| compound | symmetry | case | measured | theory | remark | result |
|---|---|---|---|---|---|---|
| MgAgSb | F-43m | - | MgAgSb (I-4c2): Young's modulus = 55 GPa (polycrystal, nanostructure, indentation) | DFT (PBEsol) | - | density of states within about 0.4 eV of the Fermi level 0.161 states/eV per atom; shear modulus (Hill average) 19.60 GPa; Young's modulus (Hill average) 53.60 GPa; elastic constant C11 79.44 GPa; elastic constant C12 61.51 GPa; elastic constant C44 32.84 GPa |
| CuTi3N2 | P63/mmc | constrained to the Ti3ZnN2 lattice | - | HISS | - | density of states within about 0.4 eV of the Fermi level 0.412 states/eV per atom |
| BiTa5 | Cmmm | - | - | hybrid DFT (HSE06) | - | density of states within about 0.4 eV of the Fermi level 0.501 states/eV per atom; highest zone-centre vibration of the computed cell 192.6 cm⁻¹ |
| Li2Ag3NaSb2 | P3m1 | - | - | DFT (PBEsol) | - | density of states within about 0.4 eV of the Fermi level 0.125 states/eV per atom; highest zone-centre vibration of the computed cell 354.1 cm⁻¹ |
| C14 WBe2 | - | - | - | r²SCAN+D3(BJ)-ATM | - | density of states within about 0.4 eV of the Fermi level 0.221 states/eV per atom |
| Mn3ScHf2Ge3 | Amm2 | - | - | DFT (r2SCAN) | - | density of states within about 0.4 eV of the Fermi level 0.537 states/eV per atom; spin polarisation near the Fermi level -29.52 %; highest zone-centre vibration of the computed cell 259.1 cm⁻¹; largest spin moment on one atom 3.563 μB; energy of mixing from ScMnGe and HfMnGe in the P-62m structure 4.748 meV/atom |
| Lu6As2PSb3 | C2/m | - | - | hybrid DFT (HSE06) | - | density of states within about 0.4 eV of the Fermi level 0.107 states/eV per atom |
| Pd2CuZn | Cmmm | - | - | AM05 | - | density of states within about 0.4 eV of the Fermi level 0.231 states/eV per atom |
| Mo3Ti | Immm | - | - | DFT (LDA) | - | density of states within about 0.4 eV of the Fermi level 0.701 states/eV per atom |
| AlMoTaTi3 | I4/mmm | - | - | OFR2 | - | density of states within about 0.4 eV of the Fermi level 1.228 states/eV per atom |
| TaSi5C6 | P3m1 | - | - | GFN1-xTB (tight binding) | - | density of states within about 0.4 eV of the Fermi level 0.228 states/eV per atom |
| SnZrHf2Se6S2 | C2 | - | - | rVV10 | - | density of states within about 0.4 eV of the Fermi level 0.248 states/eV per atom; shear modulus (Hill average) 17.48 GPa; Young's modulus (Hill average) 44.90 GPa; highest zone-centre vibration of the computed cell 282.5 cm⁻¹; energy of mixing from Hf2ZrSnSe8 and Hf2ZrSnS8 in the C2/m structure 2.988 meV/atom; Poisson's ratio (Hill average) 0.284 |
| AlNiPt2 | P4/mmm | - | - | HSEsol | - | density of states within about 0.4 eV of the Fermi level 0.270 states/eV per atom; spin polarisation near the Fermi level -40.26 %; highest zone-centre vibration of the computed cell 295.7 cm⁻¹; largest spin moment on one atom 0.995 μB |
| Al6Ga3ZrHf2 | Fmmm | external pressure of 6 GPa | - | hybrid DFT (HSE06) | - | density of states within about 0.4 eV of the Fermi level 0.239 states/eV per atom |
| V2Te | P4/nmm | - | - | r²SCAN+rVV10 | - | density of states within about 0.4 eV of the Fermi level 0.770 states/eV per atom |
| CaMg2Pd2 | I4/mmm | - | - | hybrid DFT (HSE06) | - | density of states within about 0.4 eV of the Fermi level 0.312 states/eV per atom |
| V2S | P4/nmm | - | - | DFT (LDA) | - | density of states within about 0.4 eV of the Fermi level 0.734 states/eV per atom |
| Ga3PNSb | Cm | - | - | DFT (PBEsol) | - | density of states within about 0.4 eV of the Fermi level 0.184 states/eV per atom; shear modulus (Hill average) 32.64 GPa; Young's modulus (Hill average) 85.42 GPa; highest zone-centre vibration of the computed cell 547.5 cm⁻¹; Poisson's ratio (Hill average) 0.308; longitudinal speed of sound in a polycrystal 4.677 km/s |
| VNb5CN5 | P3m1 | - | - | r²SCAN+rVV10 | - | density of states within about 0.4 eV of the Fermi level 0.305 states/eV per atom |
| Al6Ir2CoNb2Ti | Cmmm | - | - | HISS | - | density of states within about 0.4 eV of the Fermi level 0.258 states/eV per atom; energy of mixing from Ti3CoIr2Al6 and Nb3CoIr2Al6 in the Cmmm structure -17.48 meV/atom |
| VWC2 | P31m | - | - | DFT (LDA) | - | density of states within about 0.4 eV of the Fermi level 0.388 states/eV per atom |
| CSn3 | P3m1 | - | - | DFT (PBEsol) | - | density of states within about 0.4 eV of the Fermi level 0.344 states/eV per atom |
| Al3Zn2Ag | P2/m | - | - | revTPSS | - | density of states within about 0.4 eV of the Fermi level 0.313 states/eV per atom |
| BaSr3Ni4Si4 | I4mm | +2.25% biaxial strain in the (100) plane, other dimensions held | - | DFT (PBEsol) | - | density of states within about 0.4 eV of the Fermi level 0.709 states/eV per atom; energy relative to the unstrained cell 4.947 meV/atom; mean in-plane stress, positive in tension 1.483 GPa |
| LiCrBr4 | I-4 | - | - | DFT (r2SCAN) | doubtful: the run may have ended in a false, metastable or unconverged electronic or spin state | density of states within about 0.4 eV of the Fermi level 0.452 states/eV per atom; highest zone-centre vibration of the computed cell 410.9 cm⁻¹ |
| Ni2TiCoN | P4/mmm | constrained to the CoPtNi2N lattice | - | DFT (r2SCAN) | doubtful | density of states within about 0.4 eV of the Fermi level 0.889 states/eV per atom; spin polarisation near the Fermi level -58.28 %; largest spin moment on one atom 1.385 μB |
| NiCo3La2 | R-3m | - | - | DFT (PBEsol) | - | density of states within about 0.4 eV of the Fermi level 1.043 states/eV per atom; spin polarisation near the Fermi level -34.53 %; shear modulus (Hill average) 22.24 GPa; Young's modulus (Hill average) 62.59 GPa; elastic constant C11 163.5 GPa; elastic constant C12 128.8 GPa |
| ZrTi2N3 | R32 | - | - | DFT (PBEsol) | - | density of states within about 0.4 eV of the Fermi level 0.339 states/eV per atom; shear modulus (Hill average) 152.9 GPa; Young's modulus (Hill average) 387.9 GPa; elastic constant C11 531.4 GPa; elastic constant C12 162.5 GPa; elastic constant C13 128.3 GPa |
| cubic Pt3Zr | - | - | - | DFT (LDA) | - | density of states within about 0.4 eV of the Fermi level 0.269 states/eV per atom |
| MoHfGe | Pnma | +1% equibiaxial strain in (010) | - | rev-vdW-DF2 | - | density of states within about 0.4 eV of the Fermi level 0.481 states/eV per atom |
| AlCo3Y2 | R-3m | - | - | DFT (PBEsol) | - | density of states within about 0.4 eV of the Fermi level 1.157 states/eV per atom; highest zone-centre vibration of the computed cell 373.4 cm⁻¹ |
| Ga2AlZn9 | P-1 | - | - | hybrid DFT (HSE06) | - | density of states within about 0.4 eV of the Fermi level 0.251 states/eV per atom; energy of mixing from Zn3Al and Zn3Ga in the C2/m structure -0.056 meV/atom |